First-principles data

DFT (LDA) run on MgAg2F8 (I422) finished: ΔH_f = -2.04 eV per atom
MVS run on V4N (Pm-3m), +1% biaxial strain in the (110) plane finished: average DOS within approximately ±0.2 eV of the Fermi level = 1.080 states/eV per atom
mBEEF run on SrSn₂Sb₂ (R-3m, #166) finished: volume = 32.4 Å³/atom
HSE12s run on CuNbO₃ (P2₁/c, #14), +2% biaxial strain in the (001) plane finished: calculated lowest direct bandgap = 2.271 eV, median energy of optical excitations = 6.347 eV; vs lab value: unstrained CuNbO3 (C2/m): smallest direct gap 2.09 eV (powder, diffuse reflectance)
SCC-DFTB+LJ (tight binding) run on C₃₁H₁₉N₃ (Cc, #9), at 3 GPa (remark: doubtful) finished: harmonic average of the effective mass of holes over crystal directions = 8.108 m_e
DFT (LDA) run on Y₃FeGa₅ (P-62m, #189) (remark: doubtful) finished: volume = 18.1 Å³/atom
DFT-PBEsol run on Ta₂Cu₂C (R-3m, #166) finished: average DOS within approximately ±0.2 eV of the Fermi level = 0.337 states/eV per atom, Hill shear modulus = 78.22 GPa, Hill-averaged Young's modulus = 206.6 GPa, elastic stiffness coefficient c11 = 307.4 GPa, elastic stiffness coefficient c12 = 154.1 GPa, elastic stiffness coefficient c13 = 136.7 GPa
GLLB-SC run on Pb₂Mg₂SSe₃ (P4mm, #99), +3% biaxial strain in the (110) plane, other dimensions held (remark: doubtful) finished: effective mass of electrons = 0.43 m_e
DFT-HSE06 run on AgAlO₂ (P6₃/mmc, #194), +1.2% biaxial strain in the (11-20) plane finished: volume = 11.2 Å³/atom; vs lab value: unstrained AgAlO2 (P63/mmc): volume 11.09 Å³/atom (diffraction)
MS-B86bl run on Mg₃MoN₄ (Pmn2₁, #31), +0.75% biaxial strain in the (010) plane (remark: doubtful) finished: effective mass of electrons = 2.63 m_e
TASK run on MnFe₅PtCo (Amm2, #38), at 5 GPa finished: average DOS within approximately ±0.2 eV of the Fermi level = 0.441 states/eV per atom, spin polarization around the Fermi energy = -46.67 %, largest local magnetic moment (spin contribution) = 3.524 Bohr magnetons
DFT-PBEsol run on RbCrS2O8 (P-3) (remark: doubtful) finished: harmonic average of the effective mass of holes over crystal directions = 8.813 m_e